With evGW0 from r²SCAN, we obtain for MgIn₂N₂ in R3̄m a lowest direct quasiparticle bandgap at the evGW₀ level of 1.09 eV.
With evGW0 from r²SCAN, we obtain for K2NiF4-type calcium orthogermanate a lowest direct quasiparticle bandgap at the evGW₀ level of 7.02 eV.
Calculations on SrZn₂O₃ in Pmn2₁ with evGW0 from r²SCAN yield a lowest direct quasiparticle bandgap at the evGW₀ level of 4.07 eV.
Calculations on MgZnO₂ in P3m1 with evGW0 from r²SCAN yield a lowest direct quasiparticle bandgap at the evGW₀ level of 4.70 eV. In experiments on MgZnO2 (alloy, P63mc), the band gap is 4.5 eV (film).
With evGW0 from r²SCAN, we obtain for FeSi2 in Cmce a lowest direct quasiparticle bandgap at the evGW₀ level of 1.14 eV. Experiment gives FeSi2 (Cmce) a smallest direct gap of 0.89 eV (β, single crystal, n-type, extrapolated to 0 K, photoconductivity).
Calculations on cubic barium stannate with evGW0 from r²SCAN yield a lowest direct quasiparticle bandgap at the evGW₀ level of 3.97 eV. Measurements on BaSnO3 (Pm-3m) find a smallest direct gap of 3.57 eV (cubic perovskite, single crystal, 300 K, STEM-EELS).
With evGW0 from r²SCAN, we obtain for Ga₂GeSe in I4̄2d a lowest direct quasiparticle bandgap at the evGW₀ level of 1.41 eV.
Calculations on La3BiO7 in Cmcm with evGW0 from r²SCAN yield a lowest direct quasiparticle bandgap at the evGW₀ level of 3.62 eV.
Calculations on Sr2MgWO6 in I4/m with evGW0 from r²SCAN yield a lowest direct quasiparticle bandgap at the evGW₀ level of 5.46 eV. As measured, it has an optical gap of 3.6 eV (onset of absorption, approximate).
Calculations on hafnium silicate (HfSiO₄) in I4₁/amd with evGW0 from r²SCAN yield a lowest direct quasiparticle bandgap at the evGW₀ level of 8.99 eV.
Calculations on As₂SO₆ in P2₁2₁2 with evGW0 from r²SCAN yield a lowest direct quasiparticle bandgap at the evGW₀ level of 7.59 eV.
Calculations on Sn₃WO₆ in R3̄ with evGW0 from r²SCAN yield a lowest direct quasiparticle bandgap at the evGW₀ level of 1.81 eV.
Calculations on CsCd₄As₃ in P4/mmm with evGW0 from r²SCAN yield a lowest direct quasiparticle bandgap at the evGW₀ level of 0.94 eV.
With evGW0 from r²SCAN, we obtain for AgMg₂GaTe₄ in I4̄2m a lowest direct quasiparticle bandgap at the evGW₀ level of 2.66 eV.
With evGW0 from r²SCAN, we obtain for Li₅YS₄ in Immm a lowest direct quasiparticle bandgap at the evGW₀ level of 4.63 eV.
Calculations on ZnInON in Pca2₁ with evGW0 from r²SCAN yield a lowest direct quasiparticle bandgap at the evGW₀ level of 1.42 eV.